## Co, (001) surface slab, ~10 Å thick
GGA-PBEsol results
work function: 4.79 eV

## PbHgTi<sub>4</sub>C<sub>2</sub>(11-20) surface (P-6m2), thickness t = 7.8 Å
PET-OMAD-S (machine-learned potential) results
surface energy: 2.06 J/m2

## GaAl5As6 (Pmm2), neutral As vacancy (site 1 of 4), 24-atom cell, from the pure elements
PET-OMat-S (machine-learned potential) results
defect formation energy: 3.69 eV

## LuF3 (P-3m1), Ba substituting for Lu, 1 in 9
GGA-PBE results
lattice constant a: 3.947 Å
mean distance from the doped site to its 8 nearest neighbours: 2.564 Å

## InAgGe<sub>2</sub>O<sub>6</sub> (R-3)
LAK results
mean electron mass: 0.32 m_e

## ordered InGa<sub>0.5</sub>Al<sub>0.5</sub>O<sub>3</sub> (R3)
PBE+D3(BJ) results
mean electron mass: 0.22 m_e

## Sn2BiSb3Te8 (Pm), sheet, 1 layer
r²SCAN+rVV10 results
ionization energy: 5.03 eV

## Al<sub>8</sub>PtCu<sub>3</sub>Ta<sub>4</sub> (Immm)
GGA-PBE results
density of states within about 0.4 eV of the Fermi level: 0.933 states/eV per atom

## cuprite-type Ag<sub>2</sub>O(111) surface, thickness t = 8.1 Å
r²SCAN results
remark: doubtful: it includes the strain energy of another functional's geometry
surface energy: 0.64 J/m2

## Mo<sub>2</sub>TaSbN<sub>2</sub>(110) surface (P4mm), thickness t = 4.4 Å
GGA-PBEsol results
work function: 4.16 eV

## AlBN<sub>2</sub>(11-20) surface (R3m), thickness t = 7.2 Å
GGA-PBE results
ionization energy: 4.83 eV

## VNb<sub>3</sub>N<sub>4</sub>(11-20) surface (P-6m2), thickness t = 7.3 Å
GGA-PBE results
density of states within about 0.2 eV of the Fermi level: 0.621 states/eV per atom

## NiMn (R-3m), (10-10) surface, 7.7 Å film
RPBE results
remark: doubtful
density of states within about 0.2 eV of the Fermi level: 1.869 states/eV per atom

## TaNSe (P2<sub>1</sub>/c)
GGA-PBEsol results
volume: 14.3 Å³/atom

## NiPd (P-6m2)
EAM (force field) results
shear modulus (Hill average): 45.72 GPa
Young's modulus (Hill average): 124.7 GPa
elastic constant C11: 228.4 GPa
elastic constant C12: 136.7 GPa
elastic constant C13: 98.55 GPa
elastic constant C33: 245.5 GPa

## KCsSiF<sub>6</sub> (F-43m)
LDA results
highest zone-centre vibration of the computed cell: 735.9 cm⁻¹
shear modulus (Hill average): 7.75 GPa
Young's modulus (Hill average): 21.21 GPa
energy of mixing from Cs2SiF6 and K2SiF6 in the Fm-3m structure: 27.25 meV/atom
Poisson's ratio (Hill average): 0.369
longitudinal speed of sound in a polycrystal: 3.223 km/s

## InBi<sub>2</sub>SbS<sub>2</sub>Te<sub>4</sub>, 2D sheet
LAK results
remark: doubtful
ionization energy: 5.32 eV

## Al3N2P (P3m1), C substituting for N (site 4 of 4), 25% C
WC results
density of states within about 0.4 eV of the Fermi level: 0.121 states/eV per atom

## ordered Ga<sub>0.5</sub>Al<sub>0.5</sub>As<sub>0.5</sub>Sb<sub>0.5</sub> (R3m)
HSE06@PBE results
calculated widest gap near the Fermi level: 1.019 eV
calculated gap between filled and empty levels: 1.019 eV

## ordered Mg<sub>0.25</sub>Cd<sub>0.5</sub>Zn<sub>0.125</sub>Hg<sub>0.125</sub>Te (Imm2)
mBJ results
calculated widest gap near the Fermi level: 1.448 eV
calculated gap between filled and empty levels: 1.448 eV

## W2Mo5 (C2/m), (001) surface, 5.2 Å film
GGA-PBE results
mean distance to the nearest neighbour: 2.562 Å
distance between the film's outermost nuclei: 4.167 Å
shortest distance between two atoms: 2.541 Å

## Bi2Sb2Te3Se3, sheet
HSE06 results
ionization energy: 5.63 eV

## Ti (Cmcm)
r²SCAN results
density of states within about 0.4 eV of the Fermi level: 1.074 states/eV per atom

## rock-salt TiC(110) surface, thickness t = 12.3 Å
GGA-PBEsol results
density of states within about 0.2 eV of the Fermi level: 0.364 states/eV per atom

## ordered Hg<sub>0.5</sub>Zn<sub>0.5</sub>S<sub>0.75</sub>Se<sub>0.25</sub> (P3m1), neutral vacant S site (next to 1 Hg and 3 Zn), vs. pure elements, 32 atoms/cell
optB88-vdW results
defect formation energy: 2.01 eV

## alpha-PbO2-type GeO<sub>2</sub>(100) surface, thickness t = 4.4 Å
GGA-PBE results
surface energy: 1.13 J/m2

## ordered Hf<sub>0.25</sub>Zr<sub>0.75</sub>O<sub>2</sub> (I-42m), neutral H interstitial, vs. pure elements, 24 atoms/cell
GGA-PBEsol results
defect formation energy: 2.61 eV

## Ta<sub>2</sub>InScO<sub>8</sub> (P2)
RPBE results
remark: doubtful
hole mass (harmonic mean over directions): 2.886 m_e

## β-NaS(11-20) surface, thickness t = 4.5 Å
LDA results
ionization energy: 3.79 eV

## ordered Ge<sub>0.25</sub>Si<sub>0.75</sub> (Cmcm)
revTPSS results
calculated smallest direct gap: 0.568 eV

## VOCl (Pmmn)
PBE+D3(BJ) results
lattice constant a: 3.327 Å
lattice constant b: 3.744 Å
lattice constant c: 7.770 Å
density: 3.514 g/cm³
mean distance to the nearest neighbour: 2.081 Å
mean spacing of the layers: 7.770 Å
experiment: a = 3.295 Å (powder X-ray Rietveld refinement, on the paper's own axes), density = 3.44 g/cm³ (FeOCl type, 298 K, pycnometer)

## CdZn4Se5 (R3m)
GGA-PBEsol results
volume: 23.5 Å³/atom